| compound | symmetry | system | method | mean atomic volume [Å3/atom] | lab value |
|---|---|---|---|---|---|
| Cu$_2$Ni$_3$Co | P3m1, #156 | - | HSEsol | 10.9 | - |
| In4PAsSb2 | Cm | - | MACE-MPA-0 (machine-learned potential) | 32.0 | - |
| PbSn$_3$SSe$_2$Te | Pmm2, #25 | - | PET-OMat-S (machine-learned potential) | 29.3 | - |
| SrCaF4 | P4/mmm | 1 + 1 superlattice | GGA-PBEsol | 14.6 | - |
| TaNaLi$_2$S$_4$ | P$\bar{4}$2m, #111 | ε$_{biax}$ = +3% in the (001) plane | r²SCAN | 33.6 | - |
| ordered Mg$_{0.5}$Zn$_{0.5}$SnAs$_2$ | I$\bar{4}$, #82 | - | r²SCAN | 26.5 | - |
| Y2O3 | Pbcn | - | SevenNet-l3i5 (machine-learned potential) | 14.5 | Y2O3 (Ia-3): volume = 14.87 Å³/atom (diffraction) |
| monoclinic AgCuGa2Te3S | Cm, monoclinic | - | r2SCAN+SOC | 26.5 | - |
| ordered Sn$_{0.1}$Si$_{0.9}$ | I$\bar{4}$, #82 | - | GFN1-xTB (tight binding) | 22.7 | - |
| Al$_3$GaIn$_2$P$_6$ | P$\bar{4}$m2, #115 | - | DFT-LDA | 21.5 | - |
| ordered Hg$_{0.25}$Zn$_{0.75}$S$_{0.5}$Te$_{0.5}$ | P3m1, #156 | - | SevenNet-l3i5 (machine-learned potential) | 26.5 | - |
| CuLaAl$_2$ | F$\bar{4}$3m, #216 | - | LAK | 20.6 | - |
| HfSn$_2$GeN$_4$ | Cm, #8 | uniaxial strain ∥ [010]: +3% | r2SCAN+D3(BJ)-ATM | 15.5 | - |
| K2FeGeTe4 | I-42m | -1% uniaxial strain along [001] | GGA-PBEsol | 30.8 | - |
| SnCSi | Imm2 | - | r²SCAN | 17.1 | - |
| Zn$_2$Ag$_2$Eu | I4/mmm, #139 | - | SevenNet-l3i5 (machine-learned potential) | 21.4 | - |